- monoclinic GePdPt₇Si₇ [Pm], +0.75% uniaxial strain along [001]: PBEsol V/N 15.0 Å3/atom
- tetragonal H₄Li₂Ni [I4/mmm], on the lattice of Li2PdH4: LDA computed smallest direct gap 0.841 eV
- monoclinic C₂CdSe₂ [Pc]: PET-OMAD-S (machine-learned potential) V/N 16.8 Å3/atom
- Sn3SiGe4 [P3m1], +2% uniaxial strain along [0001]: r2SCAN+rVV10 density of states within about 0.2 eV of the Fermi energy 0.172 states/eV per atom
- cristobalite-like BO₄P, -0.8% biaxial strain in the (001) plane: PBEsol (remark: doubtful) hole effective mass (harmonic mean over directions) 3.691 m₀
- cubic AgBr₆K₂W [Fm3̄m]: PET-OMat-S (machine-learned potential) frequency of the lowest Γ-point optical mode (negative values denote imaginary frequencies) -45.83 1/cm
- CdSnO3 [R32], +2.25% uniaxial strain along [1-100]: GW (G₀W₀@PBEsol) computed E_gap 1.33 eV [experiment: unstrained CdSnO3 (Pnma): band gap 3.0 eV (powder)]
- cubic O₃SrZr, at 1.5 GPa: PBEsol frequency of the lowest Γ-point optical mode (negative values denote imaginary frequencies) -78.08 1/cm
- monoclinic ordered Sn₀.₅Ge₀.₅S₀.₅Se₀.₅ [P2₁/m], -0.5% biaxial strain in the (001) plane: rev-vdW-DF2 first-shell Ge bond distance (max.) 2.638 angstrom
- γ-InSe, +1.6% uniaxial strain along [11-20]: PBE+D3(BJ) strain energy per atom 1.193 meV/atom, uniaxial stress (tension positive) 0.807 GPa
- monoclinic C₃K₂La₂O₁₂Si [Pm], +2.25% biaxial strain in the (001) plane, other dimensions held: PBEsol ⟨dNN⟩ 1.609 angstrom, minimum first-shell distance around C 1.272 angstrom, first-shell C bond distance (max.) 1.310 angstrom
- Y12Fe6Pb [Im-3]: PBE max. atomic spin moment ms 1.440 μ_B